Calculated properties

PBEsol gives CuAlSiO4 (I212121) (at 3 GPa) a V/N of 10.7 A^3/atom.
MACE-MPA-0 (machine-learned potential) gives InB3N4 (R3m) (at 3 GPa) a V/N of 8.0 A^3/atom.
PBEsol gives BaCaZr2O6 (P4/mmm) a V/N of 14.2 A^3/atom.
PBEsol gives RhCuAl$_{4}$ (P4/mmm) (2.5 GPa) a V/N of 16.1 A^3/atom.
GFN1-xTB (tight binding) gives TiRu$_{3}$O$_{8}$ (Immm) ((001) plane strained biaxially by +1.6%) a V/N of 10.5 A^3/atom.
In the lab, La2WO6 (Pmn21) shows a volume of 15.04 Å³/atom (298 K, diffraction). PBEsol predicts that La$_{2}$WO$_{6}$ (Ccce) has a V/N of 14.6 A^3/atom.
In experiments on unstrained Sr (Fm-3m), the volume is 56.32 Å³/atom (diffraction). PET-MAD-S 1.6 (machine-learned potential) gives Sr (Im$\bar{3}$m) ((001) plane strained biaxially by +0.8%) a V/N of 55.8 A^3/atom.
LDA predicts that W$_{3}$MoS$_{2}$Se$_{6}$ (P3m1) ((0001) plane strained biaxially by +1.6%) has a V/N of 19.3 A^3/atom.
PBEsol gives GaAlPSb (R3m) a V/N of 24.7 A^3/atom.
LDA predicts that TiGe (P6$_{3}$/mmc) has a V/N of 20.4 A^3/atom.
In experiments on unstrained KSrCO3F (P-6m2), the volume is 16.07 Å³/atom (293 K, diffraction). PBE gives KSrCO$_{3}$F (P$\bar{6}$m2) (+0.75% [0001] uniaxial strain) a V/N of 17.0 A^3/atom.
r2SCAN predicts that KBaF3 (Pm-3m, #221) has a V/N of 20.1 A^3/atom.
As measured, Rh (Fm-3m) at ambient pressure has a volume of 13.75 Å³/atom (diffraction). GFN1-xTB (tight binding) predicts that Rh (9 GPa) has a V/N of 13.7 A^3/atom.
AM05 predicts that Cd$_{2}$STe (R3m) has a V/N of 29.8 A^3/atom.
As measured, unstrained ZnS (P63mc) has a volume of 19.81 Å³/atom (diffraction). SCAN predicts that wurtzite ZnS (P63mc) (-0.75% biaxial strain in the (10-10) plane) has a V/N of 19.2 A^3/atom.
SevenNet-0 (machine-learned potential) predicts that Li$_{8}$PbGeO$_{8}$ (Amm2) has a V/N of 10.7 A^3/atom.
When In2Te5 (C2/c) is measured, the volume is 35.19 Å³/atom (diffraction). AM05 predicts that In$_{2}$Te$_{5}$ (I4/m) has a V/N of 34.5 A^3/atom.
r2SCAN predicts that ZnSnPBi (I2$_{1}$2$_{1}$2$_{1}$) has a V/N of 28.0 A^3/atom.
PET-OMat-S (machine-learned potential) predicts that Zr$_{2}$Si$_{3}$C$_{5}$ (R3m) has a V/N of 12.8 A^3/atom.
PW91 predicts that BaSrZrSnO$_{6}$ (F$\bar{4}$3m) (+3% [001] uniaxial strain) has a V/N of 14.8 A^3/atom.
PBE+D3(BJ) predicts that Li$_{4}$BaN$_{2}$ (I4$_{1}$/amd) ((110) plane strained biaxially by +1%) has a V/N of 14.8 A^3/atom.
PBEsol gives HfZrO4 (Pmmn) (at 8 GPa) a V/N of 10.5 A^3/atom.
When SnO (P4/nmm) is measured, the volume is 18.13 Å³/atom (296 K, diffraction). SevenNet-0+D3(BJ) (machine-learned potential) gives SnO (Pmn21) a V/N of 17.6 A^3/atom.
Experimentally, NiSi (Pnma) has a volume of 12.15 Å³/atom (diffraction). PBE predicts that NiSi (Pmmn) has a V/N of 11.7 A^3/atom.